DFT results

[PW91] Mo2Fe (Fmmm), (001) surface, 6.4 Å film: magnetic moment = 0.8 Bohr magnetons per atom
[PBE0@PBE] ordered GaTe0.5Se0.5 (P-3m1), 2D sheet, thickness of 2 layers: theoretical E_g = 2.4 eV [expt.: GaTe0.5Se0.5 (alloy, monoclinic, C2/m): band gap = 1.8 eV (nanostructure, photoluminescence)]